Calculated properties

Crystal  Space group  Case  Functional  Result  measured
ordered Sc₀.₅In₀.₅N  P4/mmm, No. 123  under 12 GPa pressure  PET-OMat-S (machine-learned potential)  mean κ_lat (T = 300 K) 23.15 W/mK; lattice thermal conductivity κ⊥ (normal to c) at 300 K 25.31 W/mK; κL,c(300 K) 18.82 W/mK; average κL at 300 K (isotopically pure) 23.18 W/mK  -
NaNbS2  P63/mmc  -1.5% uniaxial strain along [0001]  PET-OMat-S+D3(BJ) (machine-learned potential)  mean κ_lat (T = 300 K) 14.29 W/mK; lattice thermal conductivity κ⊥ (normal to c) at 300 K 17.54 W/mK; κL,c(300 K) 7.798 W/mK; average κL at 300 K (isotopically pure) 14.37 W/mK  -
diamond (carbon)  -  -  PBEsol  mean κ_lat (T = 300 K) 2351 W/mK; average κL at 300 K (isotopically pure) 3238 W/mK  thermal conductivity = 2400 W/(m K) (single crystal, 295 K)
smithsonite (zinc carbonate)  R-3c, No. 167  -  PET-OMAD-S (machine-learned potential)  mean κ_lat (T = 300 K) 4.743 W/mK; lattice thermal conductivity κ⊥ (normal to c) at 300 K 4.551 W/mK; κL,c(300 K) 5.127 W/mK; average κL at 300 K (isotopically pure) 4.811 W/mK  thermal conductivity = 3.43 W/(m K) (polycrystal, 97% dense, 308 K, steady state)
zinc-blende BP  F-43m  -1.5% uniaxial strain along [110]  PET-MAD-S 1.6 (machine-learned potential)  mean κ_lat (T = 300 K) 492.7 W/mK; average κL at 300 K (isotopically pure) 544.7 W/mK  unstrained BP (F-43m): thermal conductivity = 540 W/(m K)
zinc blende Si₀.₅Ge₀.₅  F-43m, No. 216  under 1 GPa pressure  PBEsol  mean κ_lat (T = 300 K) 106.0 W/mK; average κL at 300 K (isotopically pure) 143.6 W/mK  -
aluminum arsenide  -  -  PBEsol  mean κ_lat (T = 300 K) 72.55 W/mK; average κL at 300 K (isotopically pure) 72.55 W/mK  thermal conductivity = 91 W/(m K) (zincblende, 300 K)
AlBNP  P3m1, No. 156  -  PET-OMat-S+D3(BJ) (machine-learned potential)  mean κ_lat (T = 300 K) 186.7 W/mK; lattice thermal conductivity κ⊥ (normal to c) at 300 K 219.8 W/mK; κL,c(300 K) 120.6 W/mK; average κL at 300 K (isotopically pure) 191.1 W/mK  -
magnesium aluminate spinel  Fd-3m, No. 227  -  PET-OMAD-S+D3(BJ) (machine-learned potential)  mean κ_lat (T = 300 K) 34.10 W/mK; average κL at 300 K (isotopically pure) 34.56 W/mK  thermal conductivity = 0.15 W/(cm K), or 15 W/(m K) (spinel, single crystal, 298 K)
ScY₂GaN₄  R-3m, No. 166  -  PBEsol  mean κ_lat (T = 300 K) 4.361 W/mK; lattice thermal conductivity κ⊥ (normal to c) at 300 K 5.102 W/mK; κL,c(300 K) 2.877 W/mK; average κL at 300 K (isotopically pure) 4.365 W/mK; lowest zone-center optical phonon frequency (negative if imaginary) 79.07 cm-1  -
KLaTe₂  R-3m, No. 166  -  PET-OMat-S (machine-learned potential)  mean κ_lat (T = 300 K) 2.025 W/mK; lattice thermal conductivity κ⊥ (normal to c) at 300 K 2.479 W/mK; κL,c(300 K) 1.116 W/mK; average κL at 300 K (isotopically pure) 2.050 W/mK  -
rhombohedral LAO  R-3c, No. 167  +1% biaxial strain parallel to (0001)  PET-OMat-S (machine-learned potential)  mean κ_lat (T = 300 K) 6.576 W/mK; lattice thermal conductivity κ⊥ (normal to c) at 300 K 5.975 W/mK; κL,c(300 K) 7.779 W/mK; average κL at 300 K (isotopically pure) 6.581 W/mK  unstrained LaAlO3 (R-3c): thermal conductivity = 11.5 W/(m K) (295 K, dc heated bar), thermal conductivity = 9 W/(m K) (295 K), thermal conductivity = 0.32 W/(cm K) (single crystal, substrate at superconducting YBCO bolometer operating temperature)